Simulation summary

formula; space group; system; experiment; theory; remark; result
monoclinic LaNbSe4; P2/c, No. 13; -; -; r2SCAN; -; conduction-band effective mass 1.11 m0
trigonal TaVN2; P31m, No. 157; -; -; LDA; doubtful: it includes the strain energy of another functional's geometry; E_f -1.69 eV atom⁻¹
rhombohedral CuF3; R-3c, No. 167; -; -; r2SCAN; without LO-TO splitting; highest phonon wavenumber at q = 0 (without LO–TO splitting) 576 cm⁻¹
tetragonal La3ZnIn2; P4/mmm, No. 123; ε_biax = +2.25% in the (001) plane; -; LDA; -; "density of electronic states g(E) within roughly 0.2 eV on either side of the Fermi level 0.879 states/eV per atom; energy relative to the unstrained structure 3.985 meV atom⁻¹; average in-plane normal stress (+ tensile, − compressive) 1.076 GPa"
monoclinic HgGaAlTe2Se2; C2, No. 5; -; -; r2SCAN; -; E_f -0.56 eV atom⁻¹
9R-BaRuO3; -; uniaxial strain ε = -3.6% along [11-20]; unstrained BaRuO3 (R-3m): volume = 13.78 Å³/atom (diffraction); LDA; -; cell volume per atom 12.9 Å^3/atom
monoclinic MoTeS4; P2/m, No. 10; -; -; HSEsol; -; largest on-site spin moment 1.855 μB
CsLiO; P4/nmm; -; -; AK13; doubtful; conduction-band effective mass 0.63 m0
cubic AgSn2; Fm-3m, No. 225; ε_biax = +1.6% in the (111) plane; -; PBEsol; -; cell volume per atom 24.8 Å^3/atom
tetragonal BaZnGe3; I4mm, No. 107; -; -; HSE06; -; cell volume per atom 22.7 Å^3/atom
monoclinic CaClI; C2/m, No. 12; uniaxial strain ∥ [001]: +3%, transverse dimensions constant; -; rVV10; without LO-TO splitting; highest phonon wavenumber at q = 0 (without LO–TO splitting) 229 cm⁻¹
tetragonal TiRh4; I4/m, No. 87; -; -; HSE06; -; calculated E_gap 0.00 eV
monoclinic ZrSSe; P2_1/m, No. 11; ε_biax = -0.75% in the (100) plane; -; DD-r²SCANH; -; calculated lowest direct band-gap energy E_dir 1.569 eV
PtPd2In; P4/mmm; -; -; r2SCAN; without LO-TO splitting; highest phonon wavenumber at q = 0 (without LO–TO splitting) 193 cm⁻¹
tetragonal AgAlSiS4; I-4, No. 82; -; -; MACE-MPA-0 (machine-learned potential); -; bulk modulus K 41 GPa
SrCaO2; P4/nmm; 2 + 2 superlattice; -; PBEsol; -; calculated E_gap 3.32 eV